Simulation summary

| formula | symmetry | system | measured | method | remark | result |
|---|---|---|---|---|---|---|
| RuNi3Al4 | P4/mmm | - | - | N12-SX | - | mean density of states in a window of roughly ±0.2 eV centred on EF 0.240 states/eV per atom |
| η-AuSn4 | Ccce | +2% isotropic strain within the (001) plane | unstrained AuSn4 (Aea2): volume 24.84 Å³/atom (diffraction) | PET-MAD-S 1.6 (machine-learned potential) | - | volume 26.1 Å^3/atom |
| Hg2CuTi-type Mn2CoGe | - | -2.25% isotropic strain within the (001) plane | - | GGA-PBEsol | - | orbital magnetic moment of the most magnetic element 0.017 μB; ΔE vs. the undeformed cell 6.705 meV atom⁻¹; average of the two in-plane principal stresses (tension taken as positive) -4.257 GPa |
| C3H5AuClN | P2_1/m | - | - | r²SCAN+rVV10 | - | mh* (harmonic average over directions) 4.038 m0 |
| beryllium cadmium mercury sulfide (BeCdHgS3) | P3m1 | - | - | LDA | - | ΔEf -0.60 eV/atom |
| intermetallic Ca2Pd6Ga | C2/m | uniaxial [100] strain of +1% | - | GGA-PBEsol | - | mean density of states in a window of roughly ±0.2 eV centred on EF 0.371 states/eV per atom; ΔE vs. the undeformed cell 0.578 meV atom⁻¹; uniaxial normal stress (compression negative) 1.077 GPa |
| intermetallic WPt3 | P4/mmm | - | - | LDA | - | mean density of states in a window of roughly ±0.2 eV centred on EF 0.748 states/eV per atom; average band velocity magnitude at EF 5.357 10⁵ m/s |
| C6H5BrN2 | P-1 | - | - | PET-MAD-S 1.6+D3(BJ) (machine-learned potential) | - | ΔEf -0.04 eV/atom |
| Si2GeC3 | Cm | +1.6% isotropic strain within the (100) plane | - | mTASK | - | calculated E_gap 2.35 eV |
| Cr5Al2CN2 | R-3m | - | - | GGA-PBEsol | not the ground state | mean density of states in a window of roughly ±0.2 eV centred on EF 0.789 states/eV per atom; spin polarization near the Fermi level 23.07 %; maximum spin magnetic moment on a single atom 1.929 μB |
| CaYPd4Si2P2 | P4mm | uniaxial [110] strain of +2% | - | SG4 | - | volume 16.4 Å^3/atom |
| tin vanadium telluride (SnV2Te4) | C2/m | - | - | r²SCAN | doubtful: it includes the strain energy of another functional's geometry | ΔEf -0.27 eV/atom |
| RuPtCuAl | F-43m | - | - | AM05 | doubtful | spin polarization near the Fermi level -4.59 %; maximum spin magnetic moment on a single atom 0.178 μB |
| lithium barium chromium oxide (Li2BaCrO4) | I-42m | 90° spin spiral | - | PBEsol+U | - | magnetic moment per atom 0.00 μB per atom |
| MnBSi | P2_1/m | - | - | GGA-PBEsol | - | calculated E_gap 0.00 eV |
| AsCl3 | R-3 | at a pressure of 1.5 GPa | - | r²SCAN+D3(BJ) | - | lowest zone-centre optic mode frequency (negative when imaginary) 61.72 1/cm |
| RuFeCoGa | P-42m | - | - | MACE-MPA-0 (machine-learned potential) | - | ΔEf -0.16 eV/atom |
| intermetallic La4PdAg3 | Pmm2 | +1.5% isotropic strain within the (001) plane | - | r²SCAN | - | longest La–neighbour distance in the first coordination sphere 3.337 angstrom; lattice strain perpendicular to the (001) planes -1.964 % |
| Ag3Hg | Pm-3m | - | - | PET-OMAD-S (machine-learned potential) | - | volume 17.5 Å^3/atom |
| ReCo3 | P63/mmc | on the lattice of ReIr3 | - | WC | - | spin polarization near the Fermi level 7.22 %; maximum spin magnetic moment on a single atom 0.832 μB |
| Ga3Al3N5P | Pmm2 | uniaxial [010] strain of -1% | - | r²SCAN | - | volume 12.1 Å^3/atom |
| intermetallic HfTa4Mo | Amm2 | fixed Ta4NbMo cell | - | r²SCAN | - | mean density of states in a window of roughly ±0.2 eV centred on EF 1.232 states/eV per atom |
| Sn2MnSe3S3 | Cm | +1.5% isotropic strain within the (001) plane | - | HSE | - | calculated E_gap 0.30 eV |
| Cs2CdS2 | Ibam | - | - | r²SCAN | - | calculated direct gap Eg,dir 2.849 eV |